DFT results

According to DFT-r2SCAN, tetragonal Ca6MgAl (I4/mmm) has a volume of 35.4 Å³/atom.

At the DFT-r2SCAN level, orthorhombic Zn2(AsO4)(OH) (Pnnm) shows a volume of 11.9 Å³/atom. In experiments on it, the volume is 11.88 Å³/atom (diffraction).

At the DFT-r2SCAN level, hexagonal YNi2Ge (P63/mmc) shows a volume of 16.2 Å³/atom.

At the DFT-r2SCAN level, TiV2Se4 (Fdd2) shows a volume of 20.1 Å³/atom.